DFT results

| Crystal | Space group | System | Functional | Remark | Result | experiment |
|---|---|---|---|---|---|---|
| Nb4AlSn | I422 | - | MACE-MPA-0 (machine-learned potential) | - | V/N 18.6 Å^3/atom | - |
| V4RhPt | F-43m | +3.6% biaxial strain in the (001) plane, other dimensions held | DFT (r2SCAN) | - | average nearest-neighbor distance ⟨d_NN⟩ 2.588 angstrom; minimum first-shell distance around Rh 2.853 angstrom; maximum first-shell Rh–neighbour separation r_max 3.035 angstrom | - |
| CsRb2MnO4 | I-4 | - | hybrid DFT (HSE06) | - | ΔE_f -1.51 eV atom⁻¹ | - |
| Ti4AlN3 | P63/mmc | +1% biaxial strain in the (10-10) plane | r2SCAN+D3(BJ) | - | V/N 11.3 Å^3/atom | unstrained Ti4AlN3 (P63/mmc): volume 11.33 Å³/atom (diffraction) |
| NbIr2 | P6/mmm | - | hybrid DFT (HSE06) | without LO-TO splitting | ω_max(Γ) 224 cm^-1 | - |
| C20H28I2O4 | P21/c | - | r2SCAN+D3(BJ) | - | ΔE_f -0.25 eV atom⁻¹ | - |
| hanawaltite (Hg7O3Cl2) | - | +2% biaxial strain in the (001) plane | DFT (PBEsol) | - | calculated lowest direct bandgap 0.919 eV | - |
| ZnInGaSe3Te | P1 | - | hybrid DFT (HSE06) | - | calculated band-gap energy 1.96 eV | - |
| FeAu4Cu3 | Pmmm | - | PBEsol+DMFT | - | largest persistent d-electron local moment in the paramagnet 2.673 Bohr magnetons; max. d-shell μ_inst 2.801 Bohr magnetons | - |
| Pt4AuNi5 | P4/mmm | spins ferromagnetic | hybrid DFT (HSE06) | - | density of electronic states g(E) within roughly 0.4 eV on either side of the Fermi level 0.353 states/eV per atom; spin polarization near the Fermi level -42.67 %; largest on-site spin moment 1.263 Bohr magnetons | - |
| ordered Si0.5Sn0.5 | P4122 | +1.8% shear strain between [100] and [001] | hybrid DFT (HSE06) | - | calculated band-gap energy 0.43 eV | - |
| TiCo | Pm-3m | +1% biaxial strain in the (110) plane | PBEsol+SOC | - | density of electronic states g(E) within roughly 0.2 eV on either side of the Fermi level 1.171 states/eV per atom; largest on-site spin moment 0.711 Bohr magnetons; maximum on-site orbital magnetic moment (absolute value) 0.027 Bohr magnetons | - |